crystal  symmetry  system  theory  remark  result  measured
monoclinic FeAsS  P2₁/c  under biaxial strain of -3% in the (100) plane  DFT-PBE  doubtful  orientationally averaged effective hole mass (harmonic average) 0.948 mₑ; elastic strain energy 34.66 meV atom⁻¹; average in-plane stress (σxx + σyy)/2 (tensile > 0) -13.45 GPa  -
delafossite AlAuO₂  R-3m  -  DFT-PBEsol  doubtful  orientationally averaged effective hole mass (harmonic average) 0.403 mₑ  -
tetragonal Ti₂SrBaO₆  P4/mmm  with the lattice vectors of BaSrHf₂O₆  DFT-r2SCAN  doubtful  orientationally averaged effective hole mass (harmonic average) 1.319 mₑ  -
tetragonal SnPbO₂  P4mm  -2% uniaxial strain parallel to [001]  PBE+D3  -  orientationally averaged effective hole mass (harmonic average) 2.055 mₑ; elastic strain energy 0.587 meV atom⁻¹; uniaxial stress (tension positive) -0.513 GPa  -
hexagonal Ga₂SeS  P-6m2  +2% uniaxial strain parallel to [1-100]  revPBE+D3(BJ)  -  orientationally averaged effective hole mass (harmonic average) 0.289 mₑ  -
Li2NbBiO6  R3  +4.5% biaxial strain in the (0001) plane, other dimensions held  optB88-vdW  doubtful  orientationally averaged effective hole mass (harmonic average) 3.220 mₑ  -
monoclinic GaAlSc₂N₄  Cm  -  r²SCAN+D3(BJ)-ATM  -  orientationally averaged effective hole mass (harmonic average) 0.454 mₑ  -
tetragonal HfPbO₂S  P4/mmm  external pressure of 12 GPa  optB86b-vdW  doubtful  orientationally averaged effective hole mass (harmonic average) 0.180 mₑ  -
alpha-GeSe  -  -  rSCAN  -  orientationally averaged effective hole mass (harmonic average) 1.150 mₑ  -
wurtzite CdTe  P6₃mc  -  DFT (LDA)  -  orientationally averaged effective hole mass (harmonic average) 0.164 mₑ  CdTe (F-43m): hole mass 0.72 mₑ (of the heavy hole)
MgSnO₂  -  2D form  DFT (LDA)  doubtful: it relaxed to a cell whose proportions differ from the given one's by over 8%  orientationally averaged effective hole mass (harmonic average) 1.582 mₑ  -
In2Al5AsSb4P2  Cm  +1% uniaxial strain along [100]  DFT-PBEsol  -  orientationally averaged effective hole mass (harmonic average) 0.265 mₑ; elastic strain energy 0.486 meV atom⁻¹; uniaxial stress (tension positive) 0.588 GPa  -
orthorhombic Mo₃WS₆Te₂  Imm2  -  r²SCAN+rVV10  -  orientationally averaged effective hole mass (harmonic average) 2.850 mₑ  -
ilmenite TiNiO₃  -  -  DFT-PBE  doubtful  orientationally averaged effective hole mass (harmonic average) 1.748 mₑ  -
trigonal Li₃Na₃Sb₂  P3m1  -  RPBE  -  orientationally averaged effective hole mass (harmonic average) 0.320 mₑ  -
monoclinic Ga₂YN₃  C2/c  with the lattice vectors of YSc₂N₃  mBJ  doubtful  orientationally averaged effective hole mass (harmonic average) 0.890 mₑ  -